{"compound": "boron arsenide", "system": "isolated sheet", "method": "HSEsol", "electron affinity [eV]": 4.06}
{"compound": "Al3As2Sb", "space_group": "Cm", "method": "DFT-LDA", "remark": "doubtful: it includes the strain energy of another functional's geometry", "energy of formation [eV/atom]": -0.34}
{"compound": "alpha-PbO2-type titania", "method": "PET-OMat-S (machine-learned potential)", "bulk modulus [GPa]": 200, "lab value": "bulk modulus 206 GPa (quasi-hydrostatic compression in a laser-heated diamond anvil cell)"}
{"compound": "cubic molybdenum monocarbide", "method": "DFT (PBE)", "bulk modulus [GPa]": 335}
{"compound": "KI", "space_group": "Fm-3m", "method": "SevenNet-0+D3(BJ) (machine-learned potential)", "volume [Å³/atom]": 43.2, "lab value": "volume 43.78 Å³/atom (diffraction)"}
{"compound": "ordered Sn0.5Si0.5C", "space_group": "P63mc", "method": "PET-OMat-S (machine-learned potential)", "remark": "without LO-TO splitting", "top optical phonon [cm-1]": 860}
{"compound": "Si2CGe", "space_group": "R3m", "system": "biaxially strained by -0.8% in the (0001) plane", "method": "GFN1-xTB (tight binding)", "volume [Å³/atom]": 16.4}
{"compound": "ordered Hf0.5Ti0.5O2", "space_group": "I41md", "system": "under 15 GPa", "method": "MACE-MPA-0 (machine-learned potential)", "volume [Å³/atom]": 11.0}